DFT results

r2SCAN meta-GGA predicts that Zr6FeAl2 [P-62m] has a ΔE_f of -0.27 eV per atom.
r2SCAN meta-GGA predicts that Hf2Al4C5 [R-3m] has a calculated density of 6.71 g cm⁻³, a signed distance to the hull of all other phases (positive above) of 19 meV per atom, a cohesion energy of 6.45 eV per atom and a D(E_F) of 0.16 per eV per atom.
HSE06 hybrid DFT predicts that AgC3ON3 [Pbca] has a calculated minimum direct band gap of 2.98 eV and a calculated band gap with SOC of 2.92 eV.
r2SCAN meta-GGA gives Pd6PtIn [C2/m] a mean atomic volume of 15.4 Å³/atom.
r2SCAN meta-GGA predicts that InAsO3 [R3m] has a net magnetization of 0.00 Bohr magnetons per atom.
r2SCAN+rVV10 gives RhPd2Bi [Pmma] a shear elastic modulus of 40 GPa and an elastic modulus (E) of 111 GPa.
r2SCAN meta-GGA gives a neutral O vacancy in Sc2IrO6 [P42/mnm] a change in net spin moment caused by a single vacancy of 0.75 Bohr magnetons.
r2SCAN meta-GGA predicts that AgZnInSe3 [Cm] has a shear elastic modulus of 18 GPa and an elastic modulus (E) of 48 GPa.
r2SCAN meta-GGA predicts that Al2SiTe [C2/m] (elements: metals) has a minimum site-exchange energy of two unlike atoms of 1.25 eV.
band alignment in G0W0 (on r2SCAN's bands) predicts that a (001) slab of beta-Mg2SiO4 (remark: about 0.3 eV less on a face of like energy) has a G₀W₀ ionization energy (IE) of the lowest-energy facet of 9.41 eV and an E_vac − E_CBM (G0W0, most stable face) of 1.01 eV.
PET-OMAD, anharmonic (SCPH), static frequency at 300 K, on a structure that the potential relaxed and DFT didn't gives Ca4Ta6O19 [I23] (temperature: 300) a lowest static optical phonon frequency at Γ (SCPH, ML potential, 300 K) of 47 cm-1.
HSE06 hybrid DFT gives ZnAlAsS [R3m] a mean atomic volume of 21.5 Å³/atom.
r2SCAN meta-GGA predicts that a neutral missing O atom in La3ScO6 [Ia-3] (in the oxygen-rich limit) has a formation energy of 5.94 eV.
the study of adsorption in HSE06+D4 (starting from r2SCAN+rVV10's structures) gives a (100) slab of Ag2SnSe2S [Cmc2_1] an energy of adsorption of hydrogen from D4-corrected HSE06 of 0.99 eV.
r2SCAN meta-GGA gives a neutral missing O atom in Ti3CO2 [Fddd] (in the oxygen-rich limit) a formation energy of 4.91 eV.
r2SCANh gives CsCdAuS2 [Cmme] a mean atomic volume of 28.8 Å³/atom. In experiments on it, the volume is 27.93 Å³/atom (diffraction).
r2SCANh predicts that RuTaO4 [I4_1md] has a net magnetization of 0.00 Bohr magnetons per atom.
r2SCAN+rVV10 gives zincblende GaN a calculated density of 6.15 g cm⁻³, a signed distance to the hull of all other phases (positive above) of 7 meV per atom and a cohesion energy of 4.62 eV per atom. As measured, it has a density of 6.095 g/cm³ (zincblende). As measured, GaN (P63mc) has a cohesive energy of 4.48 eV per atom (printed per chemical bond, four bonds per atom pair).
r2SCAN meta-GGA predicts that Ni5B2 [C2/c] has a net magnetization of 0.00 Bohr magnetons per atom.
r2SCAN meta-GGA predicts that a (10-12) slab of YZnAl [P6_3/mmc] has a surface energy σ of 1.11 J m-2.
r2SCAN meta-GGA gives a (331) slab of Fe2MoAl [Fm-3m] a vacuum work function of 4.43 eV.
r2SCAN+rVV10 predicts that wurtz-stannite Ag2CdGeS4 (temperature: 900, phases: crystal) has a crystal volume V at T = 900 K from ab initio MD of 23.09 Å³/atom.
r2SCANh gives Mg7Hg8SnO16 [C2/m] a calculated VBM–CBM gap of 0.91 eV.
r2SCAN+rVV10 gives a (001) slab of PbGa2Te4 [Cccm] a surface energy σ of 0.33 J m-2.